{"compound": "CuBiW₂O₈", "space_group": "P1, No. 1", "system": "+0.5% biaxial strain in the (001) plane", "method": "HSE06", "calculated energy gap [eV]": 2.32, "experiment": "unstrained CuBiW2O8 (P1): band gap 1.8 eV (powder, UV-visible absorption)"}
{"compound": "Ag₂InAlO₂Se₂", "space_group": "P1, No. 1", "method": "HSE06", "formation energy from the elements [eV/atom]": -1.00}
{"compound": "HfPtCu₄", "space_group": "F4̄3m, No. 216", "method": "r2SCAN", "formation energy from the elements [eV/atom]": -0.43}
{"compound": "NbMo2Se2Te4", "space_group": "P3m1", "system": "at 3 GPa", "method": "OFR2", "density of electronic states g(E) within roughly 0.2 eV on either side of the Fermi level [states/eV per atom]": 0.451}